1. Cs4NaSnWO3F9 (space group #160): r²SCAN computed E_gap 4.27 eV
2. GeOsSe (space group #14): DD-RSH-CAM with spin-orbit coupling computed E_gap 1.04 eV
3. Ba2CuInO3Te (space group #129): r²SCAN+rVV10 computed E_gap 0.26 eV
4. NaSr6O6(O2) (space group #11): PBEsol computed E_gap 0.00 eV
5. La2TiN3 (space group Immm): r²SCAN computed E_gap 0.37 eV
6. KIn(SH)4 (space group #82): HSE06 computed E_gap 4.07 eV
7. SrPtSi4O10 (space group P4/ncc): HSE06 computed E_gap 5.03 eV
8. Tb2Br3 (terbium sesquibromide) (space group #12): HSE06 (remark: 4f levels left out) computed E_gap 1.18 eV
9. BaThCuZnSi2 (space group #156): PBEsol computed E_gap 0.00 eV
10. La5Au2Bi3Sb2 (space group #139): HSE06 computed E_gap 0.00 eV
11. trigonal barium disilicide: HSE06 computed E_gap 0.00 eV [observed: BaSi2 (Pnma): band gap = 1.24 eV (diffuse reflectance)]
12. CaPoO3 (space group R3c): HSE06 computed E_gap 4.03 eV